Q: What does HSE06@PBE give for Mo2SSe3 in P3m1?
A: The calculated E_g^dir is 1.725 eV.

Task: estimate the GW (G0W0 from PBE) result for Ga2AlP2As in P3m1 (at 4 gigapascals).
Answer: calculated E_g^dir 2.474 eV

Task: estimate the HSE06@PBE result for NaYF4 (sodium yttrium tetrafluoride) in R-3m (at the lattice parameters of NaInF4).
Answer: calculated E_g^dir 9.539 eV

Q: What does HSE06 give for SnSi3S8 in C2 ([010], [001] shear strain component = +5.4%)?
A: The calculated E_g^dir is 3.319 eV.

Task: estimate the LDA result for Hf3Si3N8 in P-6 (on the lattice of Ge3Si3N8).
Answer: calculated E_g^dir 1.256 eV

Task: estimate the LDA result for H2CdO2 in P-3m1 (-1.5% uniaxial strain along [0001], other dimensions held).
Answer: calculated E_g^dir 1.879 eV

In the lab, GaAlO3 (alloy, R-3c) shows a band gap of 6.45 eV (film, XPS energy-loss onset).
Q: What does mBJ give for GaAlO3 in Cm?
A: The calculated E_g^dir is 5.437 eV.

In the lab, Ga3AlN4 (alloy, P63mc) shows a band gap of 3.95 eV (film, 106 nm, 300 K, spectroscopic ellipsometry).
Q: What does HSE06@PBE give for Ga3AlN4 in P3m1 ((10-10)-plane biaxial strain: -0.5%)?
A: The calculated E_g^dir is 3.691 eV.